In experiments on unstrained NbO6Pb2Sc (alloy, Pm-3m), the band gap is 3.2 eV (optical absorption edge). At the PBEsol level, tetragonal NbO<sub>6</sub>Pb<sub>2</sub>Sc [No. 123] (keeping the LuPb<sub>2</sub>NbO<sub>6</sub> lattice) shows a theoretical band gap of 1.43 eV.
According to PBEsol, rhombohedral PbSe<sub>2</sub>Sn [No. 166] (-2.4% isotropic strain within the (10-10) plane) (remark: without LO-TO splitting) has a top optical phonon of 147 cm-1.
According to GFN1-xTB (tight binding), B3 BeSe (under uniaxial strain of -2% in the [110] direction) has a volume of 16.8 Å³/atom.
At the PBE+U level, triclinic Ag<sub>2</sub>Cr<sub>3</sub>O<sub>18</sub>Se<sub>6</sub> [No. 2] shows a net moment of 0.29 μB/atom.
Measurements on unstrained MoN (phase not stated) find a density of 9.18 g/cm³. At the PBEsol level, hexagonal MoN [No. 194] (under uniaxial strain of +1.6% in the [0001] direction) shows a lattice constant a of 2.822 Å, a lattice constant c of 11.49 Å, a density of 9.216 g/cm³, a mean distance to the nearest neighbour of 2.155 Å, a shortest distance from Mo to its first shell of neighbours of 2.139 Å and a longest distance from Mo to its first shell of neighbours of 2.206 Å.
According to PBE, Co2 Sm1 Sn4 [Cmcm] has an energy of formation of -0.32 eV/atom.
According to PBE+D3(BJ), hexagonal O<sub>2</sub>ScSe<sub>2</sub>V [No. 187] has a volume of 14.7 Å³/atom.
At the PBE level, rhombohedral MoN<sub>2</sub>Nb [No. 166] shows a density of states within about 0.2 eV of the Fermi level of 0.639 states/eV per atom and a mean Fermi velocity of 5.617 10⁵ m/s.
At the PBEsol level, alpha-ThSi2-type Si<sub>2</sub>Sr (-0.75% isotropic strain within the (001) plane) shows a strain normal to the (001) plane of 0.268 %.
According to HSE06, rhombohedral GaO<sub>3</sub>Sc [No. 161] has a theoretical band gap of 5.72 eV.
At the MEAM (force field) level, monoclinic CoFe<sub>5</sub>Mn [No. 8] (+1.5% isotropic strain within the (100) plane) shows an energy relative to the unstrained cell of 5.902 meV/atom and a mean in-plane stress, positive in tension of 5.231 GPa.
At the PBEsol level, cubic CoGe [No. 216] shows an energy of formation of 0.54 eV/atom.
At the PBE+D3 level, ClNa (under uniaxial strain of -1.5% in the [111] direction) shows an energy relative to the unstrained cell of 0.533 meV/atom and a uniaxial stress, positive in tension of -0.455 GPa.
According to PBEsol, Cs2WBr3I3 [R3m] has an energy of formation of -1.05 eV/atom.
At the PBEsol level, In2GaP3 [P3m1] (on the lattice of In2GaAs3) (remark: doubtful: the gap is so narrow that the bands may be crossed or inverted) shows a theoretical smallest direct gap of 0.044 eV.
At the PET-MAD-S 1.6 (machine-learned potential) level, Zn2SnPCl3 [P4/mmm] shows a bulk modulus of 54 GPa.
At the LDA level, trigonal AlAs<sub>2</sub>B<sub>3</sub>N<sub>2</sub> [No. 156] shows an energy of formation of -0.24 eV/atom.
Measurements on Al2O5Si (sillimanite, Pnma) find a bulk modulus of 171 GPa (isothermal, K' refined as 4(3)). According to PET-MAD-S 1.6+D3(BJ) (machine-learned potential), monoclinic Al<sub>2</sub>O<sub>5</sub>Si [No. 15] has a bulk modulus of 248 GPa.
At the PBE level, tetragonal Nb<sub>2</sub>Se<sub>6</sub>Zn [No. 136] (under 4 GPa) shows a density of states within about 0.4 eV of the Fermi level of 0.476 states/eV per atom.
According to PET-OMat-S+D3(BJ) (machine-learned potential), Sc3Ga2N5 [I4/mmm] (-2.4% biaxial strain in the (001) plane) has a volume of 10.4 Å³/atom.
According to HSE06@PBE, Cs2Se [Pnma] (started as Pnma) has a theoretical smallest direct gap of 2.764 eV.
At the Stillinger-Weber (force field) level, orthorhombic CdSSeZn [No. 25] (under uniaxial strain of +3.6% in the [010] direction) shows an energy relative to the unstrained cell of 9.247 meV/atom and a uniaxial stress, positive in tension of 3.448 GPa.
According to PET-OMAD-S (machine-learned potential), orthorhombic AlO<sub>4</sub>Ta [No. 65] (+1.8% [100]/[001] shear strain) (remark: without LO-TO splitting) has a top optical phonon of 831 cm-1.
According to GFN1-xTB (tight binding), monoclinic CoGeNi<sub>3</sub>Si<sub>3</sub> [No. 6] (+2% biaxial strain in (001), no Poisson relaxation) (remark: doubtful: it relaxed to a cell whose proportions differ from the given one's by over 8%) has an energy relative to the unstrained cell of 8.115 meV/atom and a mean in-plane stress, positive in tension of 4.630 GPa.